We ran hybrid DFT (HSE06) on CsLu3As2Se2 (R-3m) and found that its calculated minimum direct band gap is 1.92 eV.
We ran DFT (r2SCAN) on LuPb2 (I4/mmm) (spin polarisation off) and found that its volume per atom is 27.9 Å³ per atom. Experiment gives LuPb2 (I4/mmm) a volume of 30.03 Å³/atom (diffraction).
We ran PBE linear response, Monte Carlo on V3O5(OH) (Cm) (transition: Curie) and found that its Curie temperature from linear response is 675 K.
When Ca2PbIrO6 (Pc) is calculated with DFT (r2SCAN), the crystal density is 7.20 g cm⁻³ and the cohesion energy is 5.06 eV per atom.
When TlAu3Te2 (P-3m1) is calculated with hybrid DFT (HSE06), the calculated band gap is 0.79 eV.
When Cs2MgI3Br (Immm) is calculated with r2SCAN+rVV10, the calculated minimum direct band gap is 3.73 eV.
We ran DD-r2SCANH with spin-orbit coupling on Ca2ZnH6 (Fm-3m) and found that its minimum direct energy gap less the fundamental gap with the dielectric-dependent hybrid DD-r²SCANH is 0.00 eV.
We ran DFT (r2SCAN) on Na2PtHgBi2 (I-42d) and found that its G is 16 GPa and its Young's modulus (Y) is 43 GPa.
When monoclinic lithium metazirconate is calculated with r2SCAN0, the net magnetic moment μ is 0.00 Bohr magnetons per atom.
We ran r2SCAN+rVV10 on Ra2HgBi2 (Ibam) and found that its volume per atom is 42.1 Å³ per atom.
When IrBi2 (P21/c) is calculated with DFT (r2SCAN), the crystal density is 13.13 g cm⁻³, the energy relative to competing phases is 57 meV per atom, the cohesion energy is 3.90 eV per atom and the DOS at EF is 0.54 per eV per atom.
We ran DFT (PBE) on Ni3Sn (Pmmn) and found that its heat of formation is -0.17 eV per atom. Experimentally, Ni3Sn (MgCd3 type, P63/mmc) has a formation enthalpy of -24.6 kcal/mol (298 K).